{"formula": "orthorhombic Sr2HfTiO6 (strontium hafnium titanium oxide)", "sg": "Amm2, #38", "xc": "MACE-MPA-0 (machine-learned potential)", "remark": "without LO-TO splitting", "highest zone-center phonon [cm-1]": 778}
{"formula": "trigonal lithium thiogallate", "sg": "P-3m1, #164", "case": "+3% (0001) biaxial strain", "xc": "DFT (PBE)", "volume [Å³/atom]": 17.7, "experiment": "unstrained LiGaS2 (Pna21): volume = 20.01 Å³/atom (diffraction)"}
{"formula": "HfTiSe2Te2", "case": "two-dimensional structure, uniaxial strain ε_yy = -1.2%, y in-plane and ⊥ shortest lattice vector", "xc": "PET-OMat-S (machine-learned potential)", "energy relative to the unstrained cell [meV/atom]": 0.887, "uniaxial stress, positive in tension [N/m]": -0.596}
{"formula": "Cu2InScO4", "sg": "P-3m1", "xc": "GW (G₀W₀@PBE)", "calculated smallest direct gap [eV]": 2.001}
{"formula": "hexagonal GaBNP", "sg": "P-6m2, #187", "case": "-1% (0001) biaxial strain", "xc": "r2SCAN+rVV10", "hole mass (harmonic mean over directions) [m_e]": 0.245}
{"formula": "rhombohedral Sc2InAlO6 (scandium indium aluminum oxide)", "sg": "R3, #146", "case": "using the Sc2GaAlO6 cell parameters", "xc": "DFT (PBEsol)", "electron effective mass [m_e]": 0.53}
{"formula": "ZrSnS2Se2", "case": "two-dimensional structure, strained +3% along both in-plane axes", "xc": "HSE06 hybrid DFT", "calculated band gap [eV]": 1.09}
{"formula": "Cr2AlNbS6", "sg": "R3", "xc": "DFT (PBEsol)", "density [g/cm³]": 4.061, "mean distance to the nearest neighbour [Å]": 2.366, "lattice constant a [Å]": 6.009, "lattice constant c [Å]": 16.33, "mean distance from the S site to its 4 nearest neighbours [Å]": 2.406}
{"formula": "tetragonal ordered Cd0.2Zn0.8S", "sg": "I-4m2, #119", "xc": "PET-OMAD-S (machine-learned potential)", "remark": "without LO-TO splitting", "highest zone-center phonon [cm-1]": 328}
{"formula": "monoclinic Li3Cu5O4 (lithium copper oxide)", "sg": "C2, #5", "xc": "r2SCAN meta-GGA", "electron effective mass [m_e]": 2.22}
{"formula": "triclinic CHfSiO6", "sg": "P1, #1", "case": "+3% (100) biaxial strain", "xc": "DFT (PBE)", "remark": "doubtful", "electron effective mass [m_e]": 2.18}
{"formula": "trigonal Cd2MgS3 (cadmium magnesium sulfide)", "sg": "P3m1, #156", "xc": "DFT (PBEsol)", "electron effective mass [m_e]": 0.16}
{"formula": "orthorhombic Na2CdSe2 (sodium cadmium selenide)", "sg": "Ibam, #72", "xc": "DFT-LDA", "hole mass (harmonic mean over directions) [m_e]": 0.392}
{"formula": "orthorhombic Zr4CN3", "sg": "Cmmm, #65", "case": "-0.75% (001) biaxial strain", "xc": "MACE-MPA-0 (machine-learned potential)", "volume [Å³/atom]": 12.3}
{"formula": "orthorhombic ordered Ga0.2Al0.8P", "sg": "Imm2, #44", "case": "under 1.5 GPa pressure", "xc": "DFT (PBEsol)", "calculated smallest direct gap [eV]": 1.451}
{"formula": "tetragonal NaLiTe (sodium lithium telluride)", "sg": "P4/nmm, #129", "xc": "PBE+SOC", "remark": "without LO-TO splitting", "highest zone-center phonon [cm-1]": 348}
{"formula": "Ag3In3SnSb", "sg": "Pmm2", "case": "-2.4% uniaxial strain along [010]", "xc": "DFT (PBEsol)", "density of states within about 0.2 eV of the Fermi level [states/eV per atom]": 0.362, "uniaxial stress, positive in tension [GPa]": -1.814}
{"formula": "CdGeP2", "sg": "R3m", "case": "-3% biaxial strain in the (0001) plane", "xc": "DFT (PBEsol)", "remark": "doubtful", "mean Fermi velocity [10⁵ m/s]": 3.999}
{"formula": "CuPt-ordered Ga2PAs", "sg": "R3m", "case": "+2% biaxial strain in the (0001) plane", "xc": "SCAN", "volume [Å³/atom]": 22.3}
{"formula": "Ti3Co3GeSi2", "sg": "P-6", "xc": "SevenNet-0 (machine-learned potential)", "bulk modulus [GPa]": 167}
{"formula": "orthorhombic NbW2ReS8 (niobium tungsten rhenium sulfide)", "sg": "Pmm2, #25", "case": "-1.6% (010) biaxial strain", "xc": "r2SCAN+D3(BJ)", "longest distance from W to its first shell of neighbours [Å]": 2.410, "strain normal to the (010) plane [%]": 0.253}
{"formula": "rhombohedral ordered Si0.5Ge0.25Sn0.25", "sg": "R3m, #160", "xc": "DFT (PBEsol)", "volume [Å³/atom]": 24.4}
{"formula": "GeNbCSn", "sg": "Pmm2", "xc": "DFT-LDA", "density of states within about 0.2 eV of the Fermi level [states/eV per atom]": 0.595, "mean Fermi velocity [10⁵ m/s]": 3.830}
{"formula": "monoclinic intermetallic NiAuSn6Bi2", "sg": "P2, #3", "xc": "DFT-LDA", "remark": "doubtful", "density of states within about 0.2 eV of the Fermi level [states/eV per atom]": 0.405}
{"formula": "monoclinic In5Ga3Se5S3", "sg": "Pm, #6", "xc": "r2SCAN+D3(BJ)", "lattice constant a [Å]": 6.710, "lattice constant b [Å]": 3.849, "lattice constant c [Å]": 16.42, "density [g/cm³]": 4.990, "mean distance to the nearest neighbour [Å]": 2.490, "β of the conventional cell [°]": 90.09}
{"formula": "trigonal WGe2SiO8", "sg": "P3m1, #156", "xc": "DFT-LDA", "remark": "doubtful: it includes the strain energy of another functional's geometry", "formation energy [eV/atom]": -1.87}
{"formula": "Sr2ZnP2", "sg": "Ibam", "xc": "PBE+D3", "electron effective mass [m_e]": 0.57}
{"formula": "GeSe2", "sg": "Ibam", "case": "on the lattice of SiSe2", "xc": "r2SCAN+D3(BJ)", "electron effective mass [m_e]": 0.46}
{"formula": "rhombohedral ordered ZnS0.8Se0.2", "sg": "R3m, #160", "xc": "PET-OMat-S (machine-learned potential)", "lowest optical phonon at the zone centre (negative if imaginary) [cm⁻¹]": 42.83}
{"formula": "hexagonal intermetallic MoPt9", "sg": "P-6m2, #187", "xc": "r2SCAN meta-GGA", "density of states within about 0.2 eV of the Fermi level [states/eV per atom]": 1.315}
{"formula": "MgTi2O4", "sg": "Fd-3m", "xc": "DFT (PBEsol)", "bulk modulus [GPa]": 184}
{"formula": "HfMoN2", "sg": "P-6m2", "case": "-0.75% biaxial strain in the (0001) plane", "xc": "BLYP", "density of states within about 0.2 eV of the Fermi level [states/eV per atom]": 0.614, "mean Fermi velocity [10⁵ m/s]": 2.650}